Simulation summary

[optB88-vdW] CuPt-ordered InAlP₂: theoretical width of the largest electronic gap close to EF = 1.423 eV, theoretical energy gap between occupied and unoccupied states = 1.423 eV [experiment: Al0.5In0.5P (alloy, F-43m): smallest direct gap = 2.61 eV (film, 6e+17 carriers per cm³, p-type cladding layer in laser structure, photoreflectance)]
[HSE06@PBE] hexagonal HCdOCl(11-20) surface (P6₃mc), film thickness 7.3 Å: theoretical lowest direct band-gap energy E_dir = 4.609 eV
[r2SCAN meta-GGA] LiAlGe (F-43m), Sb substituting for Ge, 1 in 16: lattice parameter a = 5.987 angstrom, average bond length at the dopant site (8 nearest neighbors) = 2.750 angstrom, relative variation of the volume per atom = 1.327 %
[DFT-LDA] sinoite (Si₂N₂O), (010) facet, film thickness 8.2 Å: EA = 3.80 eV
[GGA-PBE] rhombohedral SnSiGe₂ (R3m): lattice parameter a = 4.176 angstrom, c-axis lattice parameter = 20.53 angstrom, ρ_calc = 4.693 g/cm3, mean distance to the closest neighbouring atom = 2.494 angstrom, smallest separation between two non-hydrogen atoms = 2.421 angstrom
[GGA-PBE] Co (Fm-3m), (111) surface, 22.1 Å film: Fermi-level density of states = 1.094 states/eV per atom, spin polarisation near the Fermi level = -71.29 %, maximum atom-resolved spin moment = 1.759 Bohr magnetons
[PET-MAD-S 1.6 (machine-learned potential)] A15 Ti₃Ir (Pm-3n), neutral Ti_{Ir} center, Ti-rich case, periodic cell with 32 atoms: formation enthalpy = 0.57 eV
[GGA-PBE] Si2CGe (P3m1), P substituting for C (site 3 of 4), 1 in 12: lattice parameter a = 3.512 angstrom, c-axis lattice parameter = 23.69 angstrom, average bond length at the dopant site (4 nearest neighbors) = 2.344 angstrom, relative variation of the volume per atom = 2.863 %
[r2SCAN meta-GGA] ScNi2 (Fd-3m), neutral Ni vacancy, 24-atom cell, Ni-rich: formation enthalpy = 2.26 eV
[PET-OMat-S+D3(BJ) (machine-learned potential)] monoclinic SnPtS₂Se₂ (C2/m) (remark: without LO-TO splitting): top zone-centre optical mode = 317 cm-1
[DFT-LDA] rhombohedral Al₂AsSb (R3m), neutral V_{Al} center (next to 3 As and 1 Sb), 52-atom supercell under +1.5% (0001) biaxial strain ({111} of the parent cubic lattice), pure-element chemical potentials (remark: doubtful): formation enthalpy = 3.03 eV
[PET-OMat-S (machine-learned potential)] TiTaSi4 (F222), neutral Ti vacancy, 36-atom cell, from the pure elements: formation enthalpy = 3.89 eV
[r2SCAN meta-GGA] monoclinic WAs₂(100) surface (C2/m), film thickness 4.0 Å: vacuum work function = 4.59 eV
[GGA-PBEsol] tetragonal MgZnO₂ (P4/mmm) (remark: doubtful: it includes the strain energy of another functional's geometry): mixing energy relative to MgO and ZnO in the Fm-3m structure = -9.726 meV/atom
[r2SCAN meta-GGA] cubic CsRb₃Au₄ (Im-3m): E_f = -0.32 eV per atom
[DFT-LDA] MgB2 (Cmmm): D(E) averaged from about 0.4 eV below to about 0.4 eV above EF = 0.224 states/eV per atom
[r2SCAN meta-GGA] orthorhombic NiAl(001) surface (Pmmn), film thickness 10.2 Å (remark: doubtful: it includes the strain energy of another functional's geometry): γ_surf = 1.36 J m-2
[GGA-PBE] zinc-blende TaC: lattice parameter a = 4.833 angstrom, ρ_calc = 11.36 g/cm3, mean distance to the closest neighbouring atom = 2.093 angstrom, mean separation ⟨d⟩ between tantalum and its 4 closest neighbors = 2.093 angstrom [experiment: TaC (rock salt, Fm-3m): density = 14800 kg/m³]
[PW91] W2Mo (I4/mmm), (001) surface, 14.2 Å film (remark: doubtful: it includes the strain energy of another functional's geometry): γ_surf = 3.96 J m-2
[GGA-PBE] hexagonal Ge₃C(11-20) surface (P-6m2), film thickness 3.6 Å (remark: doubtful): D(E) averaged from about 0.2 eV below to about 0.2 eV above EF = 0.280 states/eV per atom
[GGA-PBE] monoclinic SnGe₃Si₂N₈ (Pm), Al_{Ge} center (site 1 of 3), on 1 of 6 sublattice sites: substitution energy = -1.30 eV
[GGA-PBE] tetragonal GeC₃ (P-4m2): lattice parameter a = 2.866 angstrom, c-axis lattice parameter = 4.273 angstrom
[GGA-PBE] epsilon-Ag₃Sn (Pmmn): mean atomic volume = 19.4 Å³/atom [experiment: volume = 18.49 Å³/atom (diffraction)]
[GGA-PBE] rhombohedral Pb₄SnSeTe₄ (R3m): mean atomic volume = 33.7 Å³/atom
[EAM (force field)] monoclinic PdNi₄(100) surface (C2/m), film thickness 3.6 Å: γ_surf = 1.90 J m-2
[GGA-PBEsol] 3C-SiC(110) surface, H-terminated 15.4 Å slab: EA = 3.50 eV
[DFT-LDA] monoclinic WP₂(110) surface, film thickness 5.8 Å (remark: doubtful: it includes the strain energy of another functional's geometry): γ_surf = 1.80 J m-2
[GGA-PBEsol] rhombohedral La₂AlGaO₆ (R-3): mean atomic volume = 11.2 Å³/atom
[GGA-PBEsol] Cr2FeRuN (P4/mmm) (remark: doubtful): mean atomic volume = 10.4 Å³/atom
[PBE0@PBE] trigonal LaYO₃ (P3m1): theoretical lowest direct band-gap energy E_dir = 7.072 eV
[GGA-PBEsol] tetragonal ThBiSe(101) surface (P4/nmm), film thickness 11.6 Å: γ_surf = 0.56 J m-2
[PET-MAD-S 1.6 (machine-learned potential)] hexagonal TiMoN₂ (P-6m2): compression modulus = 237 GPa